- GeSb<sub>2</sub>Te<sub>4</sub> (GST124), nanosheet: GGA-PBEsol (remark: doubtful) ionization potential 5.2 eV
- B1 zinc selenide: r2SCAN meta-GGA volume 19 Å³/atom [observed: ZnSe (F-43m): volume 22.55 Å³/atom (diffraction)]
- TlInP2S7 (space group C2), Ge substituting for P, 16.7% Ge: GGA-PBE (remark: doubtful: the moment doesn't fit the electron count, so bands are partly filled on this k-mesh) net spin moment of the cell 0.611 μB, largest spin moment on one atom 0.148 μB
- rhombohedral MgSiP<sub>2</sub> (magnesium silicon phosphide) (space group R-3m, no. 166): PET-OMat-S (machine-learned potential) formation energy -0.2 eV/atom
- (11-20)-oriented hexagonal AuNaSe surface (space group P6<sub>3</sub>/mmc, no. 194), 8.8 Å film: r2SCAN+D3(BJ) electron affinity 3.1 eV
- (100)-oriented orthorhombic ordered Sn<sub>0.5</sub>Si<sub>0.5</sub> surface (space group Pmma, no. 51), 4.3 Å film, hydrogen-capped: DFT-LDA ionization potential 4.3 eV
- trigonal GaInNAs (space group P3m1, no. 156): GGA-PBE lowest optical phonon at the zone centre (negative if imaginary) 48.30 cm⁻¹
- tetragonal AgCo (space group P4/nmm, no. 129): EAM (force field) volume 14 Å³/atom
- monoclinic ordered Si<sub>2.5</sub>Ge<sub>1.5</sub>C (space group Cm, no. 8), substitutional boron impurity at the carbon site (B<sub>C</sub>) (site 1 of 2), 1 in 6: GGA-PBEsol lattice constant a 6.157 Å, lattice constant b 3.557 Å, lattice constant c 15.31 Å, mean distance from the doped site to its 4 nearest neighbours 2.118 Å, change in volume per atom 0.956 %
- monoclinic SnTaS<sub>2</sub>Se<sub>2</sub> (space group Pm, no. 6): PET-MAD-S 1.6 (machine-learned potential) (remark: doubtful: it includes the strain energy of another functional's geometry) formation energy -0.7 eV/atom
- monoclinic Ni<sub>5</sub>Pd (space group C2/m, no. 12): EAM (force field) shear modulus (Hill average) 69.66 GPa, Young's modulus (Hill average) 183.7 GPa
- MgInAlO4 (space group R3m), neutral Mg-on-Al antisite, 28-atom cell: GGA-PBEsol mean outward shift of the defect site's first shell of neighbours 0.116 Å, largest shift of a host atom 0.141 Å
- HfZrGe2O8 (space group I-4m2): GGA-PBE electron effective mass 0.49 m_e
- ZrOsP (space group P-62m): r2SCAN meta-GGA density of states within about 0.4 eV of the Fermi level 0.442 states/eV per atom
- monoclinic ordered Hf<sub>0.5</sub>Zr<sub>0.5</sub>S<sub>3</sub> (space group Pm, no. 6): PBE+D3(BJ) volume 20 Å³/atom
- (001)-oriented monoclinic ScBN<sub>2</sub> surface (space group C2/m, no. 12), 9.9 Å film: GGA-PBE work function 4.3 eV
- Ge3C (space group R3m), neutral C vacancy, 28-atom cell, Ge-rich: AM05 (remark: doubtful: it includes the strain energy of another functional's geometry) formation energy -0.6 eV
- (11-20)-oriented rhombohedral NiPd surface (space group R-3m, no. 166), 4.0 Å film: GGA-PBE magnetic moment 0.6 μB/atom
- trigonal ordered InP<sub>0.5</sub>Sb<sub>0.5</sub> (space group P3m1, no. 156), substitutional silicon impurity at the antimony site (Si<sub>Sb</sub>), under +0.5% of biaxial strain in the (0001) plane, 1 in 9: PET-OMat-S (machine-learned potential) substitution energy 0.7 eV
- Mg<sub>2</sub>CaI<sub>6</sub>, neutral magnesium monovacancy (V<sub>Mg</sub>) in a sheet, 27-atom cell, from the pure elements: PET-OMat-S+D3(BJ) (machine-learned potential) formation energy 4.6 eV
- (010)-oriented monoclinic ZnMg<sub>2</sub>Si<sub>3</sub>N<sub>6</sub> surface (space group Cm, no. 8), 13.8 Å film: GGA-PBE surface energy 0.9 J/m2
- tetragonal ZrTaBa<sub>2</sub>O<sub>6</sub> (space group P4/mmm, no. 123), neutral oxygen monovacancy (V<sub>O</sub>) (next to 2 Zr), 30-atom cell: GGA-PBEsol mean outward shift of the defect site's first shell of neighbours -0.021 Å, largest shift of a host atom 0.127 Å
- monoclinic Cd<sub>3</sub>SSe<sub>2</sub> (space group Cm, no. 8), neutral sulfur monovacancy (V<sub>S</sub>) (site 1 of 2), 36-atom cell, from the pure elements: MACE-MPA-0+D3(BJ) (machine-learned potential) formation energy 2.8 eV
- cubic double perovskite strontium chromium rhenium oxide: GGA-PBE (remark: doubtful) density of states within about 0.4 eV of the Fermi level 0.233 states/eV per atom, spin polarisation near the Fermi level -86.26 %, largest spin moment on one atom 2.002 μB
- Sn4Se7S (space group P3m1): PET-OMAD-S+D3(BJ) (machine-learned potential) (remark: doubtful: it relaxed to a cell whose proportions differ from the given one's by over 8%) bulk modulus 47 GPa
- trigonal ordered Sn<sub>0.125</sub>Ge<sub>0.75</sub>Si<sub>0.125</sub> (space group P3m1, no. 156), substitutional phosphorus impurity at the silicon site (P<sub>Si</sub>), 1 in 4: GGA-PBE substitution energy 0.2 eV
- (010)-oriented orthorhombic AlIn<sub>2</sub>As<sub>3</sub> surface (space group Imm2, no. 44), 12.6 Å film: WC ionization potential 4.9 eV
- rhombohedral YCl (yttrium monochloride) (space group R-3m, no. 166), nanosheet, 3 layers: rev-vdW-DF2 density of states within about 0.2 eV of the Fermi level 1.637 states/eV per atom
- SiGe (space group Imm2), Sb substituting for Ge (next to 3 Ge and 1 Si), under -1% of biaxial strain in the (001) plane ({10-10} on the underlying hexagonal axes), 1 in 16: GGA-PBEsol (remark: doubtful: it includes the strain energy of another functional's geometry) substitution energy 0.8 eV
- cubic Ni (nickel) (space group Fm-3m, no. 225), (001)-oriented surface, 3.5 Å film: CHGNet 0.3.0 (machine-learned potential) surface energy 2.1 J/m2 [observed: Ni (fcc, Fm-3m): mean surface energy 2.27 J/m² (value for 0 K)]
- In5GaSe6 (space group Cm): SevenNet-l3i5+D3(BJ) (machine-learned potential) shear modulus (Hill average) 12.19 GPa, Young's modulus (Hill average) 32.07 GPa, Poisson's ratio (Hill average) 0.315
- monoclinic ordered Hf<sub>0.75</sub>Ti<sub>0.25</sub>Se<sub>2</sub> (space group C2/m, no. 12): DFT-LDA (remark: doubtful: it includes the strain energy of another functional's geometry) formation energy -1.3 eV/atom